{"compound": "ScCuZn2", "space_group": "F-43m", "method": "r²SCAN", "incompressibility [GPa]": 103}
{"compound": "BaMoO4", "space_group": "C2/m", "method": "HSE", "calculated minimum direct band gap [eV]": 5.40, "calculated E_g (with SOC) [eV]": 5.39, "experiment": "BaMoO4 (I41/a): band gap 4.43 eV (Urbach fit of absorption edge); BaMoO4 (scheelite, I41/a): optical gap 4.47 eV (powder, ball-milled 30 min at 850 rpm, crystallite size 27 nm, UV-Vis absorption)"}
{"compound": "SmN", "space_group": "Fm-3m", "method": "r²SCAN", "m_e* (DOS) [m0]": 0.44, "effective density of states in the conduction band at 300 K [cm⁻³]": 7.3e+18, "m_h* [m0]": 0.44, "DOS effective mass m*_DOS (holes) [m0]": 1.2, "effective valence band density of states (300 K) [cm⁻³]": 3.3e+19, "splitting of the top two valence bands [eV]": 0.00}
{"compound": "CdZnTeSe", "space_group": "Cc", "method": "r2SCAN+rVV10", "incompressibility [GPa]": 53}
{"compound": "Mg6IrAg3", "space_group": "P21/m", "method": "r²SCAN", "density of states at the Fermi energy [per eV per atom]": 0.29}
{"compound": "WNi6Pt5", "space_group": "Immm", "method": "r²SCAN", "unscreened plasma frequency [eV]": 3.64, "root-mean-square Fermi velocity [×10⁵ m/s]": 2.78, "figure of merit ρ_0λ [×10⁻¹⁶ Ω m²]": 12.1, "min. plasma freq. [eV]": 3.40, "maximum plasma energy ħω_p [eV]": 3.83, "ρ_0λ along the best axis [×10⁻¹⁶ Ω m²]": 10.7}
{"compound": "CaBi2S4", "space_group": "Pnma", "method": "r2SCAN+rVV10", "modulus of elasticity in shear [GPa]": 20.0, "modulus of elasticity in tension [GPa]": 53.3, "Poisson ratio (ν)": 0.33, "crystal density [g/cm3]": 5.54, "modulus of hydrostatic compression [GPa]": 53.4, "A^U": 1.3}
{"compound": "BaPdGa", "space_group": "P213", "method": "r²SCAN", "density of states at the Fermi energy [per eV per atom]": 0.64}